With HSE06@PBE, we obtain for MgCd5O6 (space group C2) a computed band gap of 1.43 eV. With HSE06@PBE, we obtain for rhombohedral GaAlO3 (space group #155) a computed band gap of 5.91 eV. Experimentally, GaAlO3 (alloy, R-3c) has a band gap of 6.45 eV (film, XPS energy-loss onset). With HSE06@PBE, we obtain for tetragonal Al2PAs (space group #115) a computed band gap of 1.91 eV. Calculations on the (110) surface of ZnTe (space group F-43m) (4.4 Å film) with GGA-PBE yield a computed band gap of 2.33 eV. Experimentally, bulk ZnTe (F-43m) has a band gap of 2.26 eV (bulk). Calculations on triclinic Al3InP2O10 (space group #1) with r²SCAN yield a computed band gap of 4.18 eV. With rev-vdW-DF2, we obtain for the (110) face of tetragonal Si2CGe (space group #122) (7.0 Å film) a computed band gap of 0.00 eV. Calculations on trigonal InGaAsSb (space group #156) with optB88-vdW yield a computed band gap of 0.00 eV. With RPBE, we obtain for the (001) face of tetragonal KO4Br (space group #88) (13.0 Å film) a computed band gap of 3.21 eV. With LDA, we obtain for the (001) face of cubic NaBiSe2 (space group #227) (9.1 Å film) a computed band gap of 1.23 eV. Calculations on BaPbZr2O6 (space group P4/mmm) with PBE0 yield a computed band gap of 5.36 eV. With HSE06@PBE, we obtain for orthorhombic Cd2ZnSeTe2 (space group #44) a computed band gap of 1.48 eV. With GGA-PBEsol, we obtain for the (110) surface of LiBi (space group P4/mmm) (14.1 Å film) a computed band gap of 0.00 eV. When bulk LiBi (P4/mmm) is measured, the band gap is 0 eV (a metal, no gap). Calculations on the (11-20) face of trigonal NiZnInBi (space group #156) (6.4 Å film) with AM05 yield a computed band gap of 0.00 eV. With GGA-PBEsol, we obtain for zinc-blende aluminium antimonide a computed band gap of 1.19 eV. When AlSb (F-43m) is measured, the band gap is 1.6 eV. Calculations on rhombohedral ZrRuN2 (space group #166) with GGA-PBEsol yield a computed band gap of 0.31 eV. Calculations on the (100) surface of Al3P2As (space group Pmn21) (5.9 Å film) with HSE06@PBE yield a computed band gap of 1.01 eV.